{"formula": "KNpGeBr6", "sg": "P-31c", "xc": "r2SCAN+U", "volume [A^3/atom]": 37.1}
{"formula": "C15H19NO2", "sg": "No. 2", "xc": "r2SCAN+rVV10", "volume [A^3/atom]": 7.8}
{"formula": "CaSn2P2", "sg": "P63/mmc", "xc": "r2SCAN+rVV10", "volume [A^3/atom]": 28.7}
{"formula": "K2AgU3S8", "sg": "No. 8", "xc": "r2SCAN+rVV10", "volume [A^3/atom]": 28.9}
{"formula": "TiVRuSn", "sg": "No. 216", "xc": "r²SCAN", "volume [A^3/atom]": 15.9}
{"formula": "Ti3Fe8Si", "sg": "R3m", "xc": "r²SCAN", "volume [A^3/atom]": 12.9}
{"formula": "CaTiO3 (calcium titanium trioxide)", "sg": "No. 167", "xc": "r²SCAN", "volume [A^3/atom]": 11.2, "observed": "CaTiO3 (Pnma): volume 11.18 Å³/atom (298 K, diffraction)"}
{"formula": "C16H15NO2", "sg": "No. 1", "xc": "r2SCAN+rVV10", "volume [A^3/atom]": 9.2}
{"formula": "Ce2NpO6", "sg": "No. 164", "xc": "r²SCAN", "volume [A^3/atom]": 13.3}
{"formula": "Sc6Ge2SbSe3", "sg": "No. 12", "xc": "r²SCAN", "volume [A^3/atom]": 21.6}
{"formula": "Cr3Rh5", "sg": "No. 38", "xc": "r²SCAN", "volume [A^3/atom]": 13.5}
{"formula": "ScAmO3", "sg": "No. 62", "xc": "r²SCAN", "volume [A^3/atom]": 12.8}
{"formula": "AcTc2O8I", "sg": "P-3m1", "xc": "r²SCAN", "volume [A^3/atom]": 24.0}
{"formula": "FrRb2Ag3P2", "sg": "No. 166", "xc": "r2SCAN+rVV10", "volume [A^3/atom]": 28.9}
{"formula": "C2H7ClN4S", "sg": "No. 14", "xc": "r2SCAN+rVV10", "volume [A^3/atom]": 10.3, "observed": "volume 10.93 Å³/atom (295 K, diffraction)"}
{"formula": "LaCo2Zn9", "sg": "I41/amd", "xc": "r²SCAN", "volume [A^3/atom]": 15.2}